Simulation summary

formula; symmetry; system; theory; remark; result; experiment
Mg4KSb3; #166; +1% biaxial strain in the (0001) plane; MACE-MPA-0+D3(BJ) (machine-learned potential); without LO-TO splitting; highest phonon wavenumber at q = 0 (without LO–TO splitting) 289 cm⁻¹; -
Bi2Ba2O5; #14; -; HSE06 hybrid DFT; -; V/N 19.1 Å³ per atom; -
Ga2Al2As3Sb; Cmm2; +1% uniaxial strain along [010]; MN15; -; "calculated lowest direct bandgap 2.294 eV; strain energy 0.686 meV/atom; uniaxial stress (+ tensile, − compressive) 1.018 GPa"; -
CoRu3Nb2; #166; -; DFT (PBEsol); without LO-TO splitting; highest phonon wavenumber at q = 0 (without LO–TO splitting) 326 cm⁻¹; -
CdCa2H6; #225; -; r2SCAN meta-GGA; -; harmonic average of the effective mass of holes over crystal directions 0.239 m0; -
AgPt7; #225; -; EAM (force field); -; "G_VRH 64.62 GPa; VRH Young's modulus 179.7 GPa; second-order elastic constant C11 334.5 GPa; second-order elastic constant C12 242.8 GPa; second-order elastic constant C44 81.31 GPa; Poisson's ratio (Voigt–Reuss–Hill average) 0.390"; -
GaInNa2Se4; #82; at 1.5 GPa; DFT-LDA; "doubtful: it relaxed to a cell whose proportions differ from the given one's by over 8%; without LO-TO splitting"; highest phonon wavenumber at q = 0 (without LO–TO splitting) 271 cm⁻¹; -
TiBr2; #160; on the lattice of TiCl2; HSE06+D3; -; calculated energy gap 0.94 eV; -
Cu2AgRu3; #123; -; HSE06 hybrid DFT; without LO-TO splitting; highest phonon wavenumber at q = 0 (without LO–TO splitting) 244 cm⁻¹; -
InLaSe2; #160; -; r2SCAN meta-GGA; -; frequency of the lowest Γ-point optical mode (negative values denote imaginary frequencies) 37.43 cm⁻¹; -
HfSeH2; R3m; on the lattice of HfSH2; HSE06 hybrid DFT; -; calculated energy gap 1.03 eV; -
Ti3HfC2N2; #139; -; r2SCAN meta-GGA; -; "basal-plane ρ_e-ph at 300 K 23.85 micro-ohm cm; phonon contribution to the c-axis resistivity at 300 K 15.55 micro-ohm cm; electron-phonon coupling parameter 0.587; electronic mean free path ℓ at 300 K 5.424 nm"; -
ScCeSi; #139; -3% biaxial strain in the (001) plane, other dimensions held; DFT (PBEsol); -; frequency of the lowest Γ-point optical mode (negative values denote imaginary frequencies) 56.34 cm⁻¹; -
Si2CGe; Fmm2; -1.6% uniaxial strain along [001]; r2SCAN meta-GGA; -; "unit-cell parameter a 3.503 Å; b 8.892 Å; cell parameter along the c axis 8.332 Å; density 3.604 g/cc; mean nearest-neighbour (NN) spacing 1.953 Å; minimum first-shell coordination distance d_min of Si 1.921 Å"; -
Ga3P2As; I-4m2; -1% biaxial strain in the (001) plane; DD-r2SCANH; -; calculated lowest direct bandgap 2.260 eV; -
ordered MnIn0.5Ga0.5; #123; -; HSE06 hybrid DFT; -; V/N 18.3 Å³ per atom; -
L21 AlFe2Nb; -; -2% biaxial strain in the (110) plane; DFT-LDA; -; calculated energy gap 0.00 eV; -
Mg2EuAs2; P-3m1; -1% biaxial strain in the (0001) plane; HSE06 hybrid DFT; -; frequency of the lowest Γ-point optical mode (negative values denote imaginary frequencies) 95.79 cm⁻¹; -
Au2AgPd9; #164; -; DFT (PBEsol); -; incompressibility 192 GPa; -
TiAl5; P6322; -; MS2; -; "density of states N(E) averaged over approximately E_F ± 0.4 eV 0.616 states/eV per atom; spin polarization near E_F -6.38 %; highest spin magnetic moment among all atomic sites 0.502 μ_B"; -
CdZn4Te5; Imm2; -; DFT (PBEsol); -; "polycrystalline transverse sound velocity 1.932 km/s; elastic Debye temperature θ_D 209.1 K"; -
Au8Cr; #139; -; HSE06 hybrid DFT; -; formation energy per atom -0.06 eV per atom; -
ZnTe; -; +1.2% uniaxial strain along [001]; PBEsol+D3(BJ); -; V/N 27.1 Å³ per atom; unstrained ZnTe (F-43m): volume 28.08 Å³/atom (diffraction)
BiAuCa2; #225; -1.5% biaxial strain in the (001) plane; r2SCAN meta-GGA; -; frequency of the lowest Γ-point optical mode (negative values denote imaginary frequencies) 35.32 cm⁻¹; -